compound  symmetry  case  functional  remark  result  experiment
Mn3AlN  Pm-3m  -  r2SCAN+rVV10  -  largest atom-resolved magnetic moment 2.88 μ_B; volume magnetization μ0M 0.00 T; abs(P(EF)) 0.00 %; lowest energy among non-FM spin configurations, referenced to FM -69 meV per magnetic atom  -
BiScO4  P2/c  -  r2SCAN meta-GGA  -  modulus of elasticity in shear 37 GPa; Young modulus 102 GPa  -
TiO2  Pmmn  spin polarization neglected  r2SCAN meta-GGA  -  theoretical Eg 3.5 eV  TiO2 (phase not stated): band gap 3.2 eV (pure)
MgTiPt2  Fm-3m  -  DFT (PBEsol)  -  formation energy -0.8 eV per atom  -
NaCdAlP2  P2/m  (201) surface  r2SCAN meta-GGA  -  γ_surf 0.6 J m-2  -
TaS2Br2  Fddd  -  r2SCAN meta-GGA  -  density 5.42 g/cc; cohesive energy (E_coh) 4.25 eV per atom  -
Ga2Al2Ge3SiSe4  R3m  -  HSE06 hybrid DFT  -  theoretical Eg 1.3 eV  -
Pd15CuBeBi7  P1  -  r2SCAN meta-GGA  metallic, and in good metals electrons carry most of the heat  Debye average elastic wave velocity (vm) 1.49 km s⁻¹; highest acoustic velocity v_max over all propagation directions 3.97 km s⁻¹; min. single-crystal sound speed (all directions) 0.97 km s⁻¹; characteristic acoustic impedance of the polycrystalline material 41.4 MRayl; amorphous limit of the lattice thermal conductivity at 300 K from the Cahill model 0.47 W/m-K  -
MgSn2O5  Cmcm  (110) surface  r2SCAN meta-GGA  -  valence band maximum below the vacuum level 7.0 eV  -
Li4GaAl3O8  R-3m  -  r2SCAN meta-GGA  -  density 3.88 g/cc; formation energy with respect to competing phases 18 meV per atom; cohesive energy (E_coh) 5.43 eV per atom  -
Ba2InBi2F  P4_2/mcm  -  HSE06 hybrid DFT  -  theoretical Eg 1.3 eV  -
TaMo  Pm-3m  (210) surface  r2SCAN meta-GGA  -  work function φ 4.1 eV  -
(100) Pt3AlGeSi surface  P2_1/c  -  r2SCAN meta-GGA  -  γ_surf 1.2 J m-2  -
Lu2MoO6  C2/c  -  HSE06 hybrid DFT  -  theoretical direct gap Eg^dir 3.19 eV; theoretical E_gap with SO coupling 3.18 eV  -
MgNi7Si4O16  R-3m  -  r2SCAN+U  the magnetic order is undecided  total magnetic moment per atom 0.1 μ_B/atom  -
BaSnS2  P2_1/c  -  r2SCAN meta-GGA  -  volume per atom 30 Å3/atom  volume 28.57 Å³/atom (diffraction)